1. Ba2 Mn1 Mo1 O6 (Fm-3m), +1.5% isotropic strain within the (001) plane: HSE06 hybrid DFT largest spin moment on one atom 4.443 μB; vs measured: unstrained Ba2 Mn1 Mo1 O6 (cubic rock-salt-ordered double perovskite, Fm-3m): ordered moment 4.04 μB (powder, for Mn, neutron diffraction)
2. As2 Nb4 O1 (P-6m2): DFT (PBEsol) density of states within about 0.2 eV of the Fermi level 0.355 states/eV per atom
3. ordered SnReS₃.₅Se₀.₅ (P3m1): PBE+D3(BJ) density of states within about 0.4 eV of the Fermi level 0.349 states/eV per atom
4. HfSi4C5 (Cm): PET-MAD-S 1.6 (machine-learned potential) shear modulus (Hill average) 118.1 GPa, Young's modulus (Hill average) 296.2 GPa, Poisson's ratio (Hill average) 0.254, longitudinal speed of sound in a polycrystal 8.341 km/s, transverse speed of sound in a polycrystal 4.789 km/s, elastic Debye temperature 705.4 K
5. argutite (GeO₂), +1% isotropic strain within the (100) plane: MACE-MPA-0 (machine-learned potential) volume 10 Å³/atom; vs measured: unstrained GeO2 (P42/mnm): volume 9.21 Å³/atom (diffraction)
6. ordered Si₀.₅Sn₀.₅ (Cm), -1% isotropic strain within the (010) plane: DFT (PBE) density of states within about 0.2 eV of the Fermi level 0.062 states/eV per atom, energy relative to the unstrained cell 2.055 meV/atom, mean in-plane stress, positive in tension -1.169 GPa
7. cubic CsGeBr₃ (Pm-3m), at 0.5 GPa: PBE+D3 hole mass (harmonic mean over directions) 0.058 m_e
8. ordered PtNiSi₀.₅Ge₁.₅ (Pm): r2SCAN meta-GGA energy of formation -0.4 eV/atom